According to DFT-r2SCAN, monoclinic LiCu$_{6}$Al$_{3}$ (P2$_{1}$/m) has an average volume per atom of 12 Å³/atom.
At the DFT-r2SCAN level, monoclinic Tm$_{2}$Mo$_{2}$C$_{3}$ (C2/m) shows an average volume per atom of 14 Å³/atom.
According to DFT-r2SCAN, monoclinic V$_{5}$Te$_{8}$ (C2/m) has an average volume per atom of 25 Å³/atom.
According to HSE06+D3, trigonal SbSiTe₃ (P3̄1m) has an average volume per atom of 30 Å³/atom.
According to HSEsol, cubic HgSc₁₆Ge₇Se₃₂ (P4̄3m) has an average volume per atom of 25 Å³/atom.
At the DFT-r2SCAN level, monoclinic Gd$_{4}$Mg$_{3}$Co$_{2}$ (P2/m) shows an average volume per atom of 25 Å³/atom.
At the DFT-r2SCAN level, monoclinic Li$_{3}$TiV$_{2}$O$_{6}$ (C2/m) shows an average volume per atom of 9 Å³/atom.
According to r2SCANh, monoclinic Ca$_{16}$Ge$_{16}$PN$_{31}$ (C2) has an average volume per atom of 13 Å³/atom.
According to DFT-r2SCAN, Y15NiGe16O56 (Cm) has an average volume per atom of 11 Å³/atom.
According to r2SCAN+rVV10, triclinic antimony(III) azide (Sb(N$_{3}$)$_{3}$) (P-1) has an average volume per atom of 14 Å³/atom.
According to DFT-r2SCAN, tetragonal HfV$_{2}$Ga$_{4}$ (I4/mmm) has an average volume per atom of 15 Å³/atom.
At the HSE06+D3 level, triclinic MnVOF$_{5}$·4H$_{2}$O (P1) shows an average volume per atom of 9 Å³/atom.
At the DFT-r2SCAN level, NaBiS2 (R-3m) shows an average volume per atom of 24 Å³/atom.
According to r2SCAN+rVV10, VAs (P63/mmc) has an average volume per atom of 16 Å³/atom.
According to DFT-r2SCAN, hexagonal Sc$_{3}$Pd$_{2}$In$_{3}$ (P-62m) has an average volume per atom of 20 Å³/atom.
At the r2SCAN+rVV10 level, cubic Sc₃TlN (Pm3̄m) shows an average volume per atom of 17 Å³/atom.
At the DFT-r2SCAN level, rhombohedral Ta$_{8}$Fe (R-3) shows an average volume per atom of 17 Å³/atom.
At the DFT-r2SCAN level, tetragonal hexalithium disilicate (Li$_{6}$Si$_{2}$O$_{7}$) (P-42$_{1}$m) shows an average volume per atom of 10 Å³/atom. In the lab, it shows a volume of 9.68 Å³/atom (diffraction).
According to DFT-HSE06, orthorhombic TiVO$_{4}$ (C222$_{1}$) has an average volume per atom of 11 Å³/atom.
According to DFT-r2SCAN, cubic NaCu$_{6}$O$_{8}$ (Fm-3m) has an average volume per atom of 12 Å³/atom.
At the DFT-r2SCAN level, FeCo4Ni7 (P-1) shows an average volume per atom of 11 Å³/atom.
According to r2SCAN+U, rhombohedral Mn$_{3}$WO$_{6}$ (R-3) has an average volume per atom of 12 Å³/atom. When it is measured, the volume is 11.96 Å³/atom (diffraction).
According to DFT-r2SCAN, monoclinic ScSb$_{5}$ (P2$_{1}$/m) has an average volume per atom of 29 Å³/atom.
According to DFT-r2SCAN, rhombohedral Pr$_{2}$N (R-3m) has an average volume per atom of 25 Å³/atom.
According to DFT-HSE06, orthorhombic Ca$_{4}$NF$_{5}$ (Immm) has an average volume per atom of 15 Å³/atom.
At the DFT-r2SCAN level, tetragonal NaTbO$_{2}$ (I4$_{1}$/amd) shows an average volume per atom of 14 Å³/atom.
According to r2SCAN+rVV10, cubic La$_{3}$SiCl$_{3}$ (I4$_{1}$32) has an average volume per atom of 30 Å³/atom.
According to DFT-r2SCAN, tetragonal Ti$_{3}$Ni$_{4}$Sb$_{4}$ (I-42m) has an average volume per atom of 18 Å³/atom.
At the r2SCAN+rVV10 level, NaBC (P63/mmc) shows an average volume per atom of 9 Å³/atom.
According to HSEsol, triclinic ordered Hg$_{0.0625}$Cd$_{0.4375}$Zn$_{0.5}$Te$_{0.75}$Se$_{0.25}$ (P1) has an average volume per atom of 29 Å³/atom.
According to DFT-r2SCAN, monoclinic barium orthothiosilicate (Ba$_{2}$SiS$_{4}$) (P2$_{1}$/m) has an average volume per atom of 27 Å³/atom.
According to r2SCAN+rVV10, YRh2Si (P63/mmc) has an average volume per atom of 16 Å³/atom.